Simulation summary

- AlB2-type NbB2 in P6/mmm, +1% uniaxial strain along [0001], other dimensions held: r²SCAN (remark: without LO-TO splitting) top optical phonon 793 cm-1
- Pb$_3$La in Pm$\bar{3}$m, at 2 GPa: PET-OMAD-S (machine-learned potential) (remark: without LO-TO splitting) top optical phonon 113 cm-1
- caesium hexafluorosilicate (Cs$_2$SiF$_6$) in Fm$\bar{3}$m: GGA-PBEsol (remark: without LO-TO splitting) top optical phonon 709 cm-1; vs observed: highest zone-centre phonon 723 cm⁻¹ (powder, infrared absorption in Nujol mull)
- Ca$_2$AsCl in R$\bar{3}$m: PET-OMAD-S (machine-learned potential) (remark: without LO-TO splitting) top optical phonon 239 cm-1
- cubic BAs in F-43m: GGA-PBE (remark: without LO-TO splitting) top optical phonon 680 cm-1; vs observed: highest zone-centre phonon 697.7 cm⁻¹ (zinc blende, single crystal, Raman spectroscopy)
- diamond cubic elemental tin, at 6 GPa: GGA-PBEsol (remark: without LO-TO splitting) top optical phonon 212 cm-1; vs observed: Sn (diamond cubic (alpha-Sn), Fd-3m): highest zone-centre phonon 198 cm⁻¹ (film, 300 K, Raman spectroscopy)
- GaBSb2 in P-4m2: GGA-PBEsol (remark: without LO-TO splitting) top optical phonon 519 cm-1
- LaIrSi3 in I4mm: GGA-PBEsol (remark: without LO-TO splitting) top optical phonon 386 cm-1
- Nb2VCN2 in P-6m2: GGA-PBEsol (remark: without LO-TO splitting) top optical phonon 695 cm-1
- Ta$_3$HfC$_4$ in P4/mmm: GGA-PBEsol (remark: without LO-TO splitting) top optical phonon 643 cm-1
- AlB2-type lutetium diboride in P6/mmm: PET-OMAD-S (machine-learned potential) (remark: without LO-TO splitting) top optical phonon 713 cm-1
- ordered Hf$_{0.25}$Zr$_{0.75}$N in P4/mmm: r²SCAN (remark: without LO-TO splitting) top optical phonon 509 cm-1
- α-titanium, -2.4% biaxial strain in the (0001) plane, other dimensions held: GGA-PBEsol (remark: without LO-TO splitting) top optical phonon 216 cm-1
- rock-salt ScSe in Fm-3m: GGA-PBEsol (remark: without LO-TO splitting) top optical phonon 246 cm-1
- InScAl$_2$N$_4$ in R$\bar{3}$m: PET-MAD-S 1.6 (machine-learned potential) (remark: without LO-TO splitting) top optical phonon 750 cm-1
- tetragonal platinum monosulfide, -1.5% biaxial strain in the (001) plane: GGA-PBEsol (remark: without LO-TO splitting) top optical phonon 478 cm-1